First-principles data

- PbSn2Se3 (space group P-3m1, #164), -4.5% uniaxial strain along [0001], other dimensions held: SevenNet-l3i5 (machine-learned potential) minimum optical phonon frequency ω_min at the Γ point (imaginary modes negative) 34.00 cm-1
- HfZrTi2Cr8 (space group P3m1, #156): DFT-PBE formation energy -0.06 eV atom⁻¹
- TaMoSe4, free-standing 2D crystal, +2.4% biaxial strain in its plane: DFT-PBE calculated VBM–CBM gap 0.00 eV
- NbNi4 (space group I4/m): WC N(E) within ~0.2 eV of E_F 1.100 states/eV per atom
- SnGe (space group R-3m, #166): GFN1-xTB (tight binding) V/N 28.6 Å3/atom
- BaFe2Te3 (space group Cmcm, #63): PET-OMat-S (machine-learned potential) (remark: without LO-TO splitting) highest optical phonon frequency at Γ 237 cm-1
- CoO (space group P42/mmc, #131): DFT-PBE mass density 6.386 g/cm³, avg. NN distance r_NN 1.885 angstrom, lattice constant a 2.747 angstrom, c lattice constant 5.164 angstrom, mean distance between the cobalt site and the 4 closest atoms 1.885 angstrom [lab value: CoO (fcc, Fm-3m): density 6.45 g/cm³]
- SnSi3CGe3 (space group Pmm2, #25), -3.6% biaxial strain in the (001) plane: PET-OMAD-S (machine-learned potential) energy difference ΔE with respect to the unstrained lattice 22.61 meV per atom, average in-plane stress (σ_xx + σ_yy)/2 (tensile > 0) -5.385 GPa
- CuAu-type GaInP2: DFT-PBEsol (remark: doubtful) static dielectric constant ε_0 13.9
- InGaS2, sheet: GLLB-SC CBM effective mass 0.28 mₑ
- NiNbO4 (space group P2/c): DFT-PBEsol N(E) within ~0.4 eV of E_F 0.339 states/eV per atom, DOS spin polarization near E_F 67.20 %, largest atomic spin magnetic moment 0.728 μB
- HfTiO4 (space group P-4m2): DFT-PBEsol V/N 10.2 Å3/atom
- wurtzite MgSe (space group P63mc): PET-OMAD-S (machine-learned potential) (remark: without LO-TO splitting) highest optical phonon frequency at Γ 285 cm-1
- Pr2O3 (space group P-3m1), +0.5% uniaxial strain along [0001]: DFT-PBEsol V/N 14.5 Å3/atom [lab value: unstrained Pr2O3 (P321): volume 15.40 Å³/atom (diffraction)]
- SnSe, free-standing 2D crystal, +2% biaxial strain in its plane: DFT-PBE (remark: doubtful: the k-points may have missed a band edge, or a crossing of bands) CBM depth below vacuum 3.45 eV
- Mo3O5Se4 (space group Amm2, #38): rev-vdW-DF2 N(E) within ~0.4 eV of E_F 0.353 states/eV per atom